Simulation summary

[HSE12] FrLuS₂ [P6₃/mmc, no. 194]: theoretical direct band gap = 3.604 eV, mh* (harmonic average over directions) = 0.635 m₀
[TASK] antimony thiophosphate (SbPS₄) [C222₁, no. 20], (110) face, t_film = 5.4 Å: theoretical direct band gap = 3.228 eV
[HSE] BaCa₃Se₄ [P4/mmm, no. 123], (110) face, t_film = 12.2 Å: theoretical direct band gap = 2.931 eV
[HSE12s] InSiS₃ [P-31m, no. 162], 2D sheet, layer number N = 1: theoretical direct band gap = 3.083 eV
[r2SCAN+D3(BJ)+SOC] Ba2CdB2O6 [C2/m], (100) surface, 4.2 Å film: theoretical direct band gap = 2.582 eV
[HSEsol] h-boron nitride [P6₃/mmc, no. 194], 2D sheet, 2L: theoretical direct band gap = 6.042 eV; vs expt.: BN (hexagonal (layered), P63/mmc): smallest direct gap = 6.42 eV (film, 300 K, photocurrent excitation spectroscopy)
[DFT-LDA] CdGeO3 perovskite [Pnma]: theoretical direct band gap = 1.296 eV
[r²SCAN] Mg₂Pb₂Se₃Te [P1, no. 1]: theoretical direct band gap = 1.826 eV
[DFT-LDA] Ca₄N₂ClI [R-3m, no. 166], (11-20) face, t_film = 7.4 Å: theoretical direct band gap = 1.496 eV
[HSE06+D3] Y₂O₂BrI [P4mm, no. 99], 2D sheet, layer number N = 1: theoretical direct band gap = 4.949 eV, mh* (harmonic average over directions) = 0.461 m₀
[HISS] Cd3SeTe2 [Cc], (010) surface, 20.2 Å film: theoretical direct band gap = 2.056 eV
[HISS] Rb₂TeO₂F₄ [C2/m, no. 12]: theoretical direct band gap = 6.244 eV
[DFT-LDA] CsNaPo [P4/nmm, no. 129], (100) face, t_film = 8.0 Å: theoretical direct band gap = 1.304 eV
[HISS] pyrite-type GeN₂, (001) face, t_film = 4.7 Å: theoretical direct band gap = 3.610 eV
[HISS] MgCdS₂, thin (010)-oriented layer, around 13 angstroms thick, outermost magnesium swapped out for tin: theoretical direct band gap = 2.515 eV
[DFT-LDA] PbCd₂STe₂ [P3m1, no. 156]: theoretical direct band gap = 1.019 eV